Computed values

GGA-PBE gives Al2CCo6 (space group P4/mmm, tetragonal) a formation energy per atom of -0.2 eV/atom.
GGA-PBE predicts that TiMoN2 (space group P-6m2) (+1.6% biaxial strain in the (0001) plane) has a DOS near E_F (about ±0.2 eV) of 0.377 states/eV per atom, a Fermi velocity averaged over the Fermi surface of 1.936 10⁵ m/s, an E_strain of 10.91 meV/atom and a mean biaxial stress (tension positive) of 10.73 GPa.
PBE+U gives FeO6Si2Tl (space group C222, orthorhombic) a highest spin magnetic moment among all atomic sites of 4.250 μB.
SevenNet-0+D3(BJ) (machine-learned potential) predicts that Au2S (space group Pn-3m) (at 6 GPa) has a mean atomic volume of 23 A^3/atom. In experiments on Au2S (Pn-3m) at ambient pressure, the volume is 21.09 Å³/atom (diffraction).
LAK predicts that Ge5Pb (space group C2/m, monoclinic) has a DOS near E_F (about ±0.4 eV) of 0.155 states/eV per atom.
PBEsol+U predicts that AlCu2O4Sc (space group C2/m, monoclinic) (remark: doubtful) has a directionally averaged hole effective mass (harmonic mean) of 3.323 m₀.
GGA-PBEsol gives Hf2Si4TiV (space group Pmm2, orthorhombic) a DOS near E_F (about ±0.2 eV) of 0.623 states/eV per atom.
vdW-DF-C09 gives MgNiTi2O6 (space group R3) a net magnetization of 0.2 μ_B/atom.
GGA-PBEsol gives Ag5CuSn2 (space group Pmm2, orthorhombic) a unit cell dimension a of 4.688 angstrom, a lattice parameter b of 5.808 angstrom, a cell length c of 5.141 angstrom, a volumetric mass density of 9.969 g/cm³ and a ⟨d_NN⟩ of 2.861 angstrom.
GGA-PBEsol gives tetragonal N3Nb4 (-2.4% biaxial strain in the (001) plane) a lattice strain perpendicular to the (001) planes of 1.065 %.
GGA-PBE gives zinc-blende SiGe (space group F-43m) a Voigt–Reuss–Hill shear modulus of 55.30 GPa, a Hill-averaged Young's modulus of 133.0 GPa, a second-order elastic constant C11 of 130.3 GPa, a second-order elastic constant C12 of 46.78 GPa and a second-order elastic constant C44 of 66.71 GPa.
GGA-PBE predicts that AuCuSb (space group P4/nmm, tetragonal) (remark: doubtful: it includes the strain energy of another functional's geometry) has a formation energy per atom of 0.1 eV/atom.